DFT results

orthorhombic SnSiSe4 (Fmm2) / GGA-PBEsol (remark: doubtful: it includes the strain energy of another functional's geometry) / formation energy: -0.2 eV/atom
cubic CuSe (Fm-3m) / GGA-PBE / formation energy: -0.1 eV/atom [observed: CuSe (P63/mmc): formation enthalpy = -41 kJ/mol (298 K, thermochemical tables)]
hexagonal ZrTiN2 (P-6m2), biaxially strained by +1% in the (10-10) plane / DFT-LDA / volume: 11 Å³/atom
monoclinic SnGeSiN4 (Cm), biaxially strained by -1% in the (001) plane / GLLB-SC / calculated band gap: 2.4 eV
tetragonal Ti2MgCaP4 (P4/mmm) / r2SCAN meta-GGA / bulk modulus: 95 GPa
monoclinic Pb2SSeTe2 (C2/m) / SevenNet-0 (machine-learned potential) (remark: without LO-TO splitting) / highest zone-center phonon: 199 cm-1
half-Heusler FeTaSb / MS2 / volume: 17 Å³/atom
ZrTiO4 (P-4m2), at 5 GPa / PET-OMat-S (machine-learned potential) / lowest optical phonon at the zone centre (negative if imaginary): -137.5 cm⁻¹
tetragonal Al2CuRu (P4/mmm), biaxially strained by -3% in the (100) plane, cell otherwise fixed / GGA-PBE / mean distance to the nearest neighbour: 2.541 Å / shortest distance from Al to its first shell of neighbours: 2.533 Å / longest distance from Al to its first shell of neighbours: 3.069 Å
TiTaGe2 (Pmm2), +3.6% biaxial strain in the (001) plane / PBEsol+SOC / density of states within about 0.2 eV of the Fermi level: 0.515 states/eV per atom / mean Fermi velocity: 5.399 10⁵ m/s
hexagonal SiGe (P63/mmc) / revPBE / density of states within about 0.2 eV of the Fermi level: 0.372 states/eV per atom / mean Fermi velocity: 11.37 10⁵ m/s / energy relative to the P3m1 structure: 326.1 meV/atom
InAlPSb (P3m1) / rev-vdW-DF2 / volume: 28 Å³/atom